How well do first-principles methods describe Ba2Ca(BO3)2 (C2/m)?

Volume
- measured: 13.76 Å³/atom (diffraction)
- calculated, SevenNet-0 (machine-learned potential): 14.36 Å³/atom
- calculated, r²SCAN+D4: 13.71 Å³/atom
- calculated, MACE-MPA-0 (machine-learned potential): 14.5 Å³/atom
- calculated, r2SCAN: 13.84 Å³/atom
- calculated, SevenNet-l3i5 (machine-learned potential): 14.39 Å³/atom
- calculated, PBE0: 13.89 Å³/atom
- calculated, HSE06: 13.92 Å³/atom
- calculated, PET-OMAD-S (machine-learned potential): 13.58 Å³/atom
- calculated, r²SCAN+rVV10: 13.61 Å³/atom
- calculated, PBEsol: 13.63 Å³/atom
- calculated, PBE: 14.23 Å³/atom